{"formula": "normal spinel Mg2TiO4", "sg": "Fd-3m, No. 227", "case": "Nb_Ti", "xc": "r²SCAN with HSE06 band edges", "transition level ε(0/+) measured from the VBM [eV]": 5.14, "transition level ε(0/+) measured down from the CBM [eV]": 1.16, "transition level ε(-/0) measured down from the CBM [eV]": 0.43}
{"formula": "NiRh4Zn2Ge", "sg": "P4/mmm, No. 123", "xc": "r²SCAN with spin–orbit coupling", "μ_orb of Rh (spins ∥ c) [Bohr magnetons]": 0.014, "orbital moment μ_L of Rh for spins parallel to the a axis [Bohr magnetons]": 0.014}
{"formula": "LaAu3Te3", "sg": "R-3, No. 148", "xc": "r²SCAN+rVV10", "V_zz at the Au nucleus [×10²¹ V/m²]": 19.5, "gold electric field gradient (EFG) asymmetry parameter": 0.66}
{"formula": "MnOF2", "sg": "P21/c, No. 14", "xc": "r²SCAN+U", "energy offset ΔE to the next same-spin valence band [eV]": 0.00}
{"formula": "Ca2Ti3O8", "sg": "C2/m", "case": "Co on Ti's site, site 2a at 0 0 0, in the growth that favours it most", "xc": "r²SCAN with HSE06 band edges", "remark": "further charges may be stable", "formation energy at the VBM for charge state +1 [eV]": -0.22}
{"formula": "InGaP2(110) contacted by Nb", "xc": "r²SCAN", "specific interface energy γ_i [J m-2]": -0.85}
{"formula": "Fe3(AsO4)2(O2)4", "sg": "P-1, No. 2", "xc": "r²SCAN+U", "hull distance [meV/atom]": 151, "density [g cm⁻³]": 3.69}
{"formula": "CeP", "sg": "Cmmm, No. 65", "xc": "r²SCAN", "volume per atom [A^3/atom]": 22.9, "experimental value": "CeP (Fm-3m): volume = 25.63 Å³/atom (diffraction)"}